Computed values

Calculations on NbRbB2O6 [Pmn2_1] with DFT-HSE06 yield a calculated minimum direct band gap of 5.07 eV.
With r2SCAN+U, we obtain for MoVCrO7 [P-1] a calculated minimum direct band gap of 2.53 eV and a calculated E_gap with SO coupling of 2.49 eV.
With r2SCANh, we obtain for Ba3Sn2O7 [I4/mmm] a calculated minimum direct band gap of 3.88 eV, a calculated E_gap with SO coupling of 3.55 eV, a mass density of 6.87 g/cm^3 and an energy relative to the most stable decomposition products of -1 meV atom⁻¹.
Calculations on langasite-type barium niobium gallium silicate with DFT-HSE06 yield a calculated minimum direct band gap of 5.31 eV and a calculated E_gap with SO coupling of 5.20 eV.
With DFT-HSE06, we obtain for ZnAlAsSe [Pmn21] a calculated minimum direct band gap of 2.42 eV, a mass density of 4.44 g/cm^3 and an energy relative to the most stable decomposition products of 5 meV atom⁻¹.
Calculations on AgBiOTe [P4/nmm] with DFT-HSE06 yield a calculated minimum direct band gap of 0.96 eV, a mass density of 9.07 g/cm^3 and an energy relative to the most stable decomposition products of 23 meV atom⁻¹.
Calculations on SnZn2SiSb4 [I-4] with DFT-HSE06 yield a calculated minimum direct band gap of 0.91 eV.
Calculations on VSrLiF6 [P-31c] with DFT-HSE06 yield a calculated minimum direct band gap of 3.72 eV.
Calculations on SrZnCl4 [I41/a] with DFT-HSE06 yield a calculated minimum direct band gap of 5.98 eV.
With DFT-HSE06, we obtain for Ba3OTe2 [P4/nmm] a calculated minimum direct band gap of 1.36 eV.
Calculations on Tl2WO4 [C2] with DFT-HSE06 yield a calculated minimum direct band gap of 4.35 eV.
In experiments on Li2O (Fm-3m), the density is 2010 kg/m³ (298 K, theoretical density). Calculations on α-dilithium oxide with r2SCANh yield a calculated minimum direct band gap of 7.13 eV, a mass density of 2.09 g/cm^3 and an energy relative to the most stable decomposition products of -744 meV atom⁻¹.
Calculations on Sr5Ag2O8 [Immm] with DFT-HSE06 yield a calculated minimum direct band gap of 2.95 eV.
Calculations on AcSiSe3 [P21/c] with DFT-HSE06 yield a calculated minimum direct band gap of 3.44 eV and a calculated E_gap with SO coupling of 3.23 eV.
With DFT-HSE06, we obtain for LiInO2 [I41/amd] a calculated minimum direct band gap of 4.15 eV, a mass density of 5.84 g/cm^3 and an energy relative to the most stable decomposition products of -35 meV atom⁻¹.
Calculations on TiZnCsOF5 [Imma] with DFT-HSE06 yield a calculated minimum direct band gap of 4.99 eV, a calculated E_gap with SO coupling of 4.98 eV, a mass density of 4.20 g/cm^3 and an energy relative to the most stable decomposition products of 22 meV atom⁻¹.
With DFT-HSE06, we obtain for ScAlO3 [R3c] a calculated minimum direct band gap of 6.80 eV.
Calculations on SnGa5Sb3Te [P1] with DFT-HSE06 yield a calculated minimum direct band gap of 0.76 eV.
Calculations on Cs2KMoF6 [Fm-3m] with r2SCAN+U yield a calculated minimum direct band gap of 4.59 eV.
Calculations on LaSbS3 [P2_1/c] with HSE06+D3 yield a calculated minimum direct band gap of 2.40 eV, a mass density of 4.96 g/cm^3 and an energy relative to the most stable decomposition products of 49 meV atom⁻¹.
Measurements on CoSbS (Pbca) find a band gap of 0.69 eV (thermal gap from high-temperature resistivity, Arrhenius fit of resistivity) and a band gap of 0.62 eV (single crystal, 10 K, absorption edge in optical conductivity). Calculations on cobalt sulfoantimonide [P2_13] with DFT-HSE06 yield a calculated minimum direct band gap of 1.58 eV and a calculated E_gap with SO coupling of 1.33 eV.
With DFT-HSE06, we obtain for Cd4TeS3 [Pmn2_1] a calculated minimum direct band gap of 1.93 eV.
Calculations on SnIn5Sb3Te [P1] with DFT-HSE06 yield a calculated minimum direct band gap of 0.21 eV.
With DFT-HSE06, we obtain for InScSe2 [R-3m] a calculated minimum direct band gap of 1.45 eV.
With r2SCANh, we obtain for sodium orthostannate [P-1] a calculated minimum direct band gap of 3.59 eV, a mass density of 3.44 g/cm^3 and an energy relative to the most stable decomposition products of 27 meV atom⁻¹.
Calculations on GaMgON [Pca2_1] with DFT-HSE06 yield a calculated minimum direct band gap of 3.44 eV.
With r2SCANh, we obtain for MoBi14O24 [P1] a calculated minimum direct band gap of 3.95 eV, a calculated E_gap with SO coupling of 3.54 eV, a mass density of 8.51 g/cm^3 and an energy relative to the most stable decomposition products of 0 meV atom⁻¹.
With DFT-HSE06, we obtain for Rb3SeS2 [P-62m] a calculated minimum direct band gap of 2.36 eV.
Experiment gives LaPO4 (P21/c) an optical gap of 8.0 eV (host exciton creation energy near 10 K). Calculations on lanthanum(III) phosphate [P2_1/c] with DFT-HSE06 yield a calculated minimum direct band gap of 7.61 eV.
In the lab, In5AgTe8 (P-42m) shows a band gap of 1.11 eV (optical). In the lab, In5AgTe8 (alloy, I-42m) shows a band gap of 0.99 eV (UV-vis absorption). Calculations on In5AgTe8 [P-42m] with DFT-HSE06 yield a calculated minimum direct band gap of 1.13 eV, a calculated E_gap with SO coupling of 0.92 eV, a mass density of 5.62 g/cm^3 and an energy relative to the most stable decomposition products of -1 meV atom⁻¹.
With DFT-HSE06, we obtain for Nb3InO9 [P2_1] a calculated minimum direct band gap of 4.42 eV.
With r2SCANh, we obtain for magnesium germanium diarsenide [I-42d] a calculated minimum direct band gap of 1.72 eV, a calculated E_gap with SO coupling of 1.66 eV, a mass density of 4.19 g/cm^3 and an energy relative to the most stable decomposition products of 5 meV atom⁻¹.